{"compound": "RbNaRuO4", "space_group": "Pnna", "method": "r²SCAN", "net spin moment [μB/atom]": 0.00}
{"compound": "Fe6Si2B", "space_group": "P-62m", "method": "r2SCAN+DMFT at 600 K with a fixed double counting", "spectral weight on magnetic ions normalised to the total at the poorer edge of the DMFT energy gap, assigned 0 if there is no gap or a broad band sets it [%]": 0.00}
{"compound": "AgGeF3", "space_group": "Pa-3", "method": "r²SCAN", "cell volume per atom [Å³ per atom]": 18.3}
{"compound": "Ti4MnInGaAl", "space_group": "Pmmm", "system": "double counting: fixed, bands: pbesol, kelvin: 600", "method": "PBEsol+DMFT at 600 K with a fixed double counting, paramagnetic", "calculated paramagnetic-phase band gap from dynamical mean-field theory [eV]": 0.0, "largest long-lived local moment along one axis in paramagnetic DMFT [μB]": 2.64, "largest instantaneous local magnetic moment along one axis from DMFT [μB]": 3.09}
{"compound": "Li2SrCr2Se5", "space_group": "P2_1/m", "method": "r²SCAN", "remark": "the magnetic order is undecided", "net spin moment [μB/atom]": 0.60}
{"compound": "Y2GaP3", "space_group": "R3m", "method": "r2SCAN+rVV10", "net spin moment [μB/atom]": 0.00}
{"compound": "high-temperature clinoenstatite (MgSiO3)", "method": "HSE06", "calculated smallest direct band-gap energy Eg,dir [eV]": 6.73, "lab value": "MgSiO3 (enstatite, Pbca): band gap = 8.8 eV (300 K, normal-incidence specular reflectance)"}
{"compound": "AuInGa2O6", "space_group": "P2/m", "method": "r²SCAN", "calculated bandgap energy [eV]": 1.56}
{"compound": "PtSe", "space_group": "P4_2/mmc", "method": "r2SCAN+rVV10", "net spin moment [μB/atom]": 0.00}
{"compound": "Cs3PdO2", "space_group": "P4_2/mnm", "method": "r²SCAN", "cell volume per atom [Å³ per atom]": 28.9}
{"compound": "MnFeHfN3", "space_group": "I4/mmm", "method": "r²SCAN", "cell volume per atom [Å³ per atom]": 11.0}
{"compound": "hexagonal FeInO3", "method": "r2SCAN+U+rVV10", "K0 [GPa]": 192}
{"compound": "Mn7ScS8", "space_group": "Fm-3m", "method": "r²SCAN", "cell volume per atom [Å³ per atom]": 17.4}
{"compound": "Cd7GeTe8", "space_group": "P3m1", "method": "HSE06+D3", "calculated bandgap energy [eV]": 0.94}
{"compound": "BaSnRuO5", "space_group": "R3m", "method": "r²SCAN", "cell volume per atom [Å³ per atom]": 12.7}
{"compound": "BiNbSb2Te6", "space_group": "P1", "method": "r2SCAN+rVV10", "remark": "the magnetic order is undecided", "max. atomic moment [μB]": 0.63, "saturation magnetization [T]": 0.02, "abs(P(EF)) [%]": 36, "ferromagnetic stabilization energy relative to the lowest competing magnetic order [meV per magnetic atom]": 3}
{"compound": "Mo4Ir5Ge", "space_group": "Amm2", "method": "r²SCAN", "net spin moment [μB/atom]": 0.00}
{"compound": "K3Ni2SbO6", "space_group": "C2/m", "method": "r2SCAN+rVV10", "net spin moment [μB/atom]": 0.00}
{"compound": "CdZnSnSb2Te", "space_group": "P3m1", "method": "r2SCAN+rVV10", "ΔEf [eV per atom]": -0.15}
{"compound": "Ca8La12Fe8AgC12Sb7", "space_group": "Fm-3m", "system": "double counting: fixed, bands: pbesol, kelvin: 600", "method": "PBEsol+DMFT at 600 K with a fixed double counting, paramagnetic", "calculated paramagnetic-phase band gap from dynamical mean-field theory [eV]": 0.0, "m*/m_band (DMFT)": 1.25, "Sommerfeld coefficient γ per formula unit from DMFT [mJ/(mol K²)]": 119.9, "largest long-lived local moment along one axis in paramagnetic DMFT [μB]": 0.46, "largest instantaneous local magnetic moment along one axis from DMFT [μB]": 1.80}
{"compound": "ZnScGaZrN4", "space_group": "Pc", "method": "r²SCAN", "ΔEf [eV per atom]": -1.14}
{"compound": "K2Tc(BO3)2", "space_group": "R-3m", "method": "r²SCAN", "ΔEf [eV per atom]": -2.23}
{"compound": "Ba2Ge2Bi", "space_group": "P2_1/m", "method": "r²SCAN", "cell volume per atom [Å³ per atom]": 36.9}
{"compound": "CoSe", "space_group": "F-43m", "method": "r2SCAN+rVV10", "cell volume per atom [Å³ per atom]": 20.7, "lab value": "CoSe (P63/mmc): volume = 15.12 Å³/atom (diffraction)"}
{"compound": "Sr5Ti3Si16N28", "space_group": "P-43m", "method": "r²SCAN", "cell volume per atom [Å³ per atom]": 11.1}
{"compound": "Cu4(SO4)Te", "space_group": "P1", "method": "r2SCAN+rVV10", "theoretical density [g/cm³]": 6.15, "E_hull (compound itself excluded from the hull) [meV per atom]": 51, "crystal binding energy relative to isolated atoms [eV per atom]": 4.08, "DOS at EF [per eV per atom]": 0.10}
{"compound": "Si4C2ON2", "space_group": "Pnma", "method": "r²SCAN", "theoretical density [g/cm³]": 2.98, "E_hull (compound itself excluded from the hull) [meV per atom]": 101, "crystal binding energy relative to isolated atoms [eV per atom]": 6.20}
{"compound": "La2Fe3O7", "space_group": "P2_1", "method": "r²SCAN", "cell volume per atom [Å³ per atom]": 14.1}
{"compound": "WTc3C2", "space_group": "P-6m2", "method": "r²SCAN", "ΔEf [eV per atom]": -0.06}
{"compound": "Rb3K4Mg8Ga8(NO)F48·H2O", "space_group": "P1", "method": "r²SCAN", "cell volume per atom [Å³ per atom]": 14.2}
{"compound": "(210)-oriented orthorhombic PbCrO4 surface", "system": "treated as non-magnetic", "method": "r2SCAN+rVV10", "ionization potential [eV]": 7.80}
{"compound": "Mg2CoO4", "space_group": "P4_122", "method": "HSE06", "ΔEf [eV per atom]": -2.01}